As measured, unstrained LiCrS2 (P-3m1) has an ordered moment of 2.26 μB (for Cr, powder neutron diffraction). LiCrS2 (C2/m) (+0.5% uniaxial strain along [001]) was studied in r2SCAN, where its maximum atom-resolved spin moment equals 2.871 μ_B.
Within PBEsol, beta-tantalum metal (P42/mnm) is found to have a mean density of states in a window of roughly ±0.4 eV centred on E_F of 0.871 states/eV per atom.
Within LDA, Ni7Al2Ge2 (P-6m2) (remark: doubtful: it includes the strain energy of another functional's geometry) is found to have an enthalpy of formation of -0.41 eV per atom.
Within LDA, orthorhombic Ge2 O8 Si1 Sn1 (Cmmm) (uniaxial ε_[100] = -1.5%, ε_⊥ = 0) is found to have a calculated band gap E_g of 1.89 eV.
hexagonal Ba3 Cr1 O9 Rh2 (P63/mmc) was studied in r2SCAN, where its maximum atom-resolved spin moment equals 2.440 μ_B.
Within PBEsol, Heusler LiPd2Ga (Fm-3m) is found to have a mean density of states in a window of roughly ±0.2 eV centred on E_F of 0.439 states/eV per atom and a mean Fermi speed of 6.308 10⁵ m/s.
Ba2AlNbO6 (Fm-3m) was studied in AM05, where its K_0 equals 176 GPa.
CuAu-ordered Ga2AsSb (P-4m2) (+2.4% biaxial strain in the (001) plane) was studied in PBEsol, where its frequency of the lowest Γ-point optical mode (negative values denote imaginary frequencies) equals 60.07 1/cm.
Within PBE, cubic In3 La1 (Pm-3m) is found to have a K_0 of 50 GPa.
rhombohedral O6 Si1 Sn1 Zn2 (R3) was studied in PBEsol (remark: doubtful: it includes the strain energy of another functional's geometry), where its enthalpy of formation equals -1.90 eV per atom.
Within PBE, tetragonal O6 Ru1 Sr2 Ti1 (I4/m) (ε_biax = -1.2% in the (100) plane) is found to have a mean atomic volume of 12.1 A^3/atom.
monoclinic Al1 In3 N4 (Cm) (ε_biax = -0.75% in the (001) plane) was studied in PBEsol, where its mean atomic volume equals 14.0 A^3/atom.
monoclinic C2 Hf1 Ta1 (P2/m) (ordered variant in P4/mmm) was studied in r2SCAN, where its calculated band gap E_g equals 0.00 eV.
Within revPBE+D3, trigonal S4 Se2 Sn3 (P-3m1) (+1.5% biaxial strain in (0001), no Poisson relaxation) is found to have a calculated band gap E_g of 0.86 eV.
Experiment gives GaN (P63mc) a shear modulus of 123 GPa (isotropic average of measured elastic constants), a Young's modulus of 305 GPa (hexagonal, Voigt average of measured single-crystal stiffnesses), a C11 of 390 GPa (wurtzite), a C12 of 143 GPa (wurtzite), a C13 of 106 GPa (wurtzite) and a C33 of 398 GPa (wurtzite). Within MACE-MPA-0 (machine-learned potential), wurtzite gallium(III) nitride is found to have an arithmetic mean of the Voigt and Reuss shear moduli of 102.0 GPa, a Young's modulus (Voigt–Reuss–Hill average) of 251.1 GPa, a stiffness matrix element C11 of 309.8 GPa, a stiffness matrix element C12 of 103.0 GPa, a stiffness matrix element C13 of 56.23 GPa and a stiffness matrix element C33 of 346.5 GPa.
trigonal Cd1 Hg1 Te3 Zn1 (P3m1) (ε_biax = -3.6% in the (0001) plane) was studied in r2SCAN (remark: without LO-TO splitting), where its highest phonon wavenumber at q = 0 (without LO–TO splitting) equals 184 1/cm.
monoclinic Hf1 Mo2 N4 Zr1 (Cm) was studied in PBEsol, where its calculated band gap E_g equals 0.00 eV.
Within PBE, monoclinic Hf1 N6 Nb5 (C2/m) (+0.75% uniaxial deformation along [100]) is found to have a mean density of states in a window of roughly ±0.4 eV centred on E_F of 0.371 states/eV per atom, an E_strained − E_unstrained of 0.585 meV atom⁻¹ and a uniaxial stress σ (positive in tension) of 2.311 GPa.
rhombohedral Al2 Ba1 O6 Sn1 (R32) was studied in PBEsol, where its calculated E_g (direct) equals 0.352 eV.
In experiments on TiO2 (anatase, I41/amd), the electron mass is 1 m_e (single crystal). Within PBEsol+U, rutile (titania) (remark: doubtful) is found to have an electron band mass of 0.90 m₀.
hcp technetium (P63/mmc) (+2.4% uniaxial deformation along [1-100]) was studied in WC+SOC, where its mean density of states in a window of roughly ±0.2 eV centred on E_F equals 1.017 states/eV per atom and its mean Fermi speed equals 4.895 10⁵ m/s.
Experimentally, unstrained Bi2O3 (β, tetragonal, P-421c) has a band gap of 2.58 eV. monoclinic bismuth(III) oxide (ε_biax = +3% in the (010) plane) was studied in r2SCAN, where its calculated E_g (direct) equals 2.944 eV.
Within PBE+D3(BJ), α-lithium aluminum oxide is found to have a calculated band gap E_g of 6.18 eV.
SrPbHf2O6 (Pmm2) (-3% biaxial strain in the (001) plane) was studied in PBE, where its mean biaxial stress (tension positive) equals -6.877 GPa.
Within PBEsol, monoclinic B3 Ga2 N6 Sc1 (Cm) is found to have a m_h* (harmonic average over directions) of 1.654 m₀.
Within LDA, trigonal C1 O4 Si1 (P321) is found to have a frequency of the lowest Γ-point optical mode (negative values denote imaginary frequencies) of -174.0 1/cm.
trigonal Cu1 Li2 N1 (P3m1) was studied in PET-MAD-S 1.6 (machine-learned potential), where its enthalpy of formation equals -0.25 eV per atom.
epsilon-titanium monoxide was studied in PBEsol (remark: doubtful), where its mean density of states in a window of roughly ±0.2 eV centred on E_F equals 0.138 states/eV per atom.
When InN (P63mc) is measured, the volume is 15.39 Å³/atom (diffraction). Within r²SCAN+D3(BJ), hexagonal indium(III) nitride is found to have a mean atomic volume of 15.4 A^3/atom.
In experiments on unstrained Ba2 La1 Nb1 O6 (C2/m), the volume is 15.61 Å³/atom (300 K, diffraction). Within PET-OMat-S (machine-learned potential), monoclinic Ba2 La1 Nb1 O6 (C2/m) (ε_biax = -0.75% in the (010) plane) is found to have a mean atomic volume of 16.5 A^3/atom.
Within PBEsol, rhombohedral cadmium zirconate (R3c) is found to have a stiffness matrix element C13 of 125.1 GPa, a stiffness matrix element C33 of 207.8 GPa, a stiffness matrix element C44 of 69.47 GPa, a Poisson's ratio (Hill) of 0.330, a polycrystalline longitudinal sound velocity of 6.367 km s⁻¹ and a polycrystalline transverse sound velocity of 3.204 km s⁻¹.
Within PBE, HfMoN2 (Imm2) (-1% uniaxial strain along [100]) is found to have a mean atomic volume of 11.0 A^3/atom.